At the r2SCAN+SOC level, a GaAl2As3(100) slab [Pmn2_1] (10.0 Å thick) shows a calculated VBM–CBM gap of 1.1 eV.
According to WC, TaVMnOs [I4/mmm] has a calculated VBM–CBM gap of 0.0 eV.
At the HSE level, a PoSe3(001) slab [Im-3m] (8.8 Å thick) shows a calculated VBM–CBM gap of 0.0 eV.
According to HSE, ordered Sc0.1Ga0.1In0.6Al0.2N [C2] has a calculated VBM–CBM gap of 1.6 eV.
At the r2SCAN+D3(BJ)-ATM level, a Rh2Sb(100) slab [Pnma] (5.7 Å thick) shows a calculated VBM–CBM gap of 0.0 eV.
At the HSE level, Ni2BrCl3 [P1] shows a calculated VBM–CBM gap of 2.4 eV.
At the HISS level, CaCuO2 [Cmmm] shows a calculated VBM–CBM gap of 0.0 eV. Experimentally, CaCuO2 (P4/mmm) has a band gap of 1.5 eV.
At the HSE level, Au2Sn2Sb [Cmc2_1] shows a calculated VBM–CBM gap of 0.0 eV.
According to HISS, a sheet of Ta2BSe2 [R-3m] (3 layers) has a calculated VBM–CBM gap of 0.0 eV.
According to HSE12s, RbKCaH4 [I4mm] has a calculated VBM–CBM gap of 4.5 eV.
According to HSE, hexagonal close-packed yttrium has a calculated VBM–CBM gap of 0.0 eV. Experimentally, Y (P63/mmc) has a band gap of 0 eV (α, a metal, no gap).
At the LDA level, SrBaCaNSb [Pmmm] shows a calculated VBM–CBM gap of 0.0 eV.
According to HSE, a SrRuSi2(100) slab [P2_1/m] (9.0 Å thick) has a calculated VBM–CBM gap of 0.0 eV.
At the GAM level, an Au3In5Sb(010) slab [Imm2] (13.9 Å thick) shows a calculated VBM–CBM gap of 0.0 eV.
At the HSE level, Nb2VAu [P4/mmm] shows a calculated VBM–CBM gap of 0.0 eV.
According to HSE, a (100) film of TiIrAu (ca. 13 Å thick, in the ordered crystal's own setting, outermost Au sites occupied by Cu) has a calculated VBM–CBM gap of 0.0 eV.
According to optB86b-vdW, a sheet of germanium phosphide [R-3m] (1-layer) has a calculated VBM–CBM gap of 1.3 eV. Measurements on bulk GeP (C2/m) find a band gap of 0.9 eV.
At the HSE level, an Ag2Al3(0001) slab [R-3m] (10.8 Å thick) shows a calculated VBM–CBM gap of 0.0 eV.
At the r2SCAN+D3(BJ) level, a sheet of BiTe2 [C2/m] (1-layer) shows a calculated VBM–CBM gap of 1.0 eV.
According to r2SCAN+SOC, a SrMg2InSn(100) slab [I4mm] (11.7 Å thick) has a calculated VBM–CBM gap of 0.0 eV.
According to HSE, a (110) film of TiTaMn (approximately 11 Å thick, with Fe on the outermost Mn sites) has a calculated VBM–CBM gap of 0.0 eV.
At the HISS level, a GdPd2Si(001) slab [Pnma] (8.3 Å thick) shows a calculated VBM–CBM gap of 0.0 eV.
At the r²SCAN level, a CuIrS2(010) slab [P2_1/m] (12.5 Å thick) shows a calculated VBM–CBM gap of 0.4 eV.
At the LDA level, the (11-20) surface of La2AgIn3 [P3m1] (7.3 Å film) shows a calculated VBM–CBM gap of 0.0 eV.